Simulation summary

cubic BAs (space group F-43m) was studied in r2SCAN, where its hole mass (harmonic mean over directions) equals 0.220 m_e. Within LDA, MoNb3O8 (space group Cm) (at 6 GPa) is found to have a density of states within about 0.4 eV of the Fermi level of 0.207 states/eV per atom. trigonal HfWVC3 (space group P3m1) was studied in r2SCAN, where its density of states within about 0.2 eV of the Fermi level equals 0.397 states/eV per atom. Within r2SCAN, rhombohedral ZrNb3C4 (space group R-3m) is found to have a density of states within about 0.2 eV of the Fermi level of 0.314 states/eV per atom. rhombohedral InAlO3 (space group R32) was studied in PBE+D3(BJ), where its calculated band gap equals 2.6 eV. Within LDA, rhombohedral ordered Sc0.5Ga0.5N (space group R-3m) (cell parameters taken from ScInN2) is found to have a mean distance to the nearest neighbour of 2.253 Å and a mean distance from the Ga site to its 6 nearest neighbours of 2.243 Å. Within RPBE+D3, rock-salt AgCl (space group Fm-3m) is found to have a volume of 22 Å³ per atom. Experimentally, it has a volume of 21.33 Å³/atom (diffraction). rhombohedral ordered HgSe0.5Te0.5 (space group R3m) was studied in Stillinger-Weber (force field) (remark: without LO-TO splitting), where its highest zone-center phonon frequency equals 206 cm⁻¹. Fe3Co4Ni5 (space group P2/m) was studied in LDA, where its net magnetic moment equals 1.4 μB per atom. Within PBEsol, monoclinic ordered Sc0.25Al0.75BN2 (space group Pm) (remark: doubtful) is found to have a hole mass (harmonic mean over directions) of 0.945 m_e. orthorhombic ordered Sn0.25Ge0.5Si0.25O2 (space group Immm) was studied in SevenNet-0 (machine-learned potential), where its formation energy equals -1.8 eV per atom. Within PBE+D4, a 2D form of Sb2Te3 (ε_biax = +1% in plane) is found to have an ionization potential of 5.0 eV. cubic BP (space group F-43m) (cell parameters taken from BAs) was studied in r2SCAN, where its calculated band gap equals 1.6 eV. Measurements on unstrained BP (F-43m) find a band gap of 2.1 eV. SnCdGe2As4 (space group Cm) was studied in PET-OMat-S (machine-learned potential), where its formation energy equals 0.1 eV per atom. orthorhombic FeNiB (space group Ima2) (+3.6% equibiaxial strain in (001)) was studied in PBEsol, where its lattice constant a equals 4.337 Å, its lattice constant b equals 5.168 Å, its lattice constant c equals 4.803 Å, its density equals 7.732 g/cm³, its mean distance to the nearest neighbour equals 2.122 Å and its shortest distance from Fe to its first shell of neighbours equals 2.137 Å. Within r2SCAN, orthorhombic Fe2NiB3 (space group Cmcm) (-4.5% equibiaxial strain in (001)) (remark: doubtful: it includes the strain energy of another functional's geometry) is found to have an energy relative to the unstrained cell of 58.16 meV/atom. WMoS4 (space group Pmn21) was studied in PBE+D3(BJ), where its density equals 6.409 g/cm³, its mean distance to the nearest neighbour equals 2.409 Å, its lattice constant a equals 3.185 Å, its lattice constant b equals 5.686 Å, its lattice constant c equals 11.68 Å and its mean distance from the S site to its 3 nearest neighbours equals 2.431 Å. SnSiGe2 (space group P3m1) (+2.4% uniaxial strain along [1-100]) was studied in PBE, where its volume equals 26 Å³ per atom. Within optB86b-vdW, rhombohedral ordered In0.4Al0.6P0.4As0.6 (space group R3m) is found to have a hole mass (harmonic mean over directions) of 0.222 m_e. tetragonal Ba3Ge2 (space group P43212) was studied in mBJ+SOC, where its calculated band gap equals 0.7 eV. Within SCAN, cubic KBaZrNbO6 (space group F-43m) (ε_biax = +1.6% in the (001) plane, all other strains zero) (remark: doubtful) is found to have a hole mass (harmonic mean over directions) of 1.438 m_e. trigonal ordered ZnS0.75Te0.25 (space group P3m1) was studied in AM05, where its calculated band gap equals 0.3 eV. Within r2SCAN, orthorhombic Sc5In2N7 (space group Immm) (Immm ordering, 29% unlike pairs) (remark: doubtful: it includes the strain energy of another functional's geometry) is found to have an energy relative to the Immm order with 48% unlike pairs of -10.12 meV/atom. Within rigid-ion Morse (force field), BaSrTi2O6 (space group P4/mmm) (+0.5% uniaxial strain along [001]) is found to have an energy relative to the unstrained cell of 0.135 meV/atom and a uniaxial stress, positive in tension of 0.717 GPa.